* Pt4Se5Te3 [Pm]: SevenNet-l3i5 (machine-learned potential) V/N 23 A^3/atom
* Pb5ZnS2Te4 [Cm]: PET-OMat-S (machine-learned potential) lowest zone-center optical phonon frequency (negative if imaginary) 17.41 cm⁻¹
* AsGaIn4Sb4 [Imm2], (001) in-plane biaxial strain of -0.8%: PET-OMat-S (machine-learned potential) V/N 34 A^3/atom
* Cr [Im-3m]: DFT (PBEsol) (remark: doubtful: two programs disagree under PBEsol) extinction coefficient κ (λ = 589 nm) 4.197, extinction coefficient κ (λ = 193 nm) 1.731
* HfN2SiZr4 [P-6m2], lattice fixed to that of Ti4HfSiN2: vdW-DF3-opt2 DOS within ~0.2 eV of E_F 0.486 states/eV per atom
* FeIr3 [Pm-3m], +2.25% biaxial strain in (111), no Poisson relaxation: BEEF-vdW magnetic moment per atom 0.0 μ_B/atom
* Cl6CrMgRb [P312], lattice fixed to that of RbMgCrBr6: M08-HX calculated electronic band gap 6.8 eV
* C2Mn2Y [I4/mmm], ferromagnetically ordered: DFT (PBEsol) V/N 11 A^3/atom
* InSe [I4/mmm], -1% biaxial strain in the (110) plane: hybrid DFT (HSE06) (remark: doubtful) calculated electronic band gap 0.2 eV [measured: unstrained InSe (phase not stated): band gap 1.2 eV (approximate)]
* GeInTe3 [P-31m], (0001) in-plane biaxial strain of +0.5%: rev-vdW-DF2 ΔE vs. the undeformed cell 0.368 meV atom⁻¹, mean in-plane stress σ_∥ (positive = tensile) 0.399 GPa
* CdPtSr2 [R3m]: optB86b-vdW (remark: doubtful) mean magnitude of the group velocity on the Fermi surface 4.491 10⁵ m/s
* Ge2NiPd2Zr [P-4m2]: OFR2 (remark: doubtful: it includes the strain energy of another functional's geometry) formation energy per atom -0.3 eV per atom
* CoSiTi [Pnma], (001) in-plane biaxial strain of -2.4%: SevenNet-l3i5 (machine-learned potential) V/N 13 A^3/atom
* Ba3O2P2Te6 [P-3m1]: MACE-MPA-0 (machine-learned potential) V/N 35 A^3/atom
* Mo2SSe5Ti [P3m1]: r²SCAN+rVV10 V/N 21 A^3/atom
* AgBaPSr [F-43m]: DFT (r2SCAN) m_e* 0.16 m0
* NiTa [Pm-3m]: DFT (LDA) (remark: doubtful: the cell is unstable against strain in DFT) elastic constant C11 216.6 GPa, elastic constant C12 260.2 GPa, elastic constant C44 35.67 GPa
* Au2CdGeSe2Te2 [Fmm2]: SCAN (remark: doubtful: it includes the strain energy of another functional's geometry) formation energy per atom -0.2 eV per atom
* InSiTe3 [P-31m]: vdW-DF2 V/N 36 A^3/atom
* FeMn2S4 [C2/m]: hybrid DFT (HSE06) (remark: doubtful: the cell isn't fully relaxed) magnetic moment per atom 1.7 μ_B/atom
* face-centered cubic Ir: DFT (LDA) V/N 14 A^3/atom [measured: volume 14.15 Å³/atom (diffraction)]
* Y2Ni3SnGe4 [P-4m2]: BEEF-vdW calculated electronic band gap 0.0 eV
* Mg4RuZn3 [P4/mmm]: DFT (PBEsol) DOS within ~0.2 eV of E_F 0.426 states/eV per atom
* LuO6SbZn2 [R3]: DFT (PBEsol) crystal density 7.447 g/cm^3, average distance from each atom to its closest neighbor 2.008 Å, length of lattice vector a 5.312 Å, c 14.33 Å, mean distance between the lutetium site and the 6 closest atoms 2.209 Å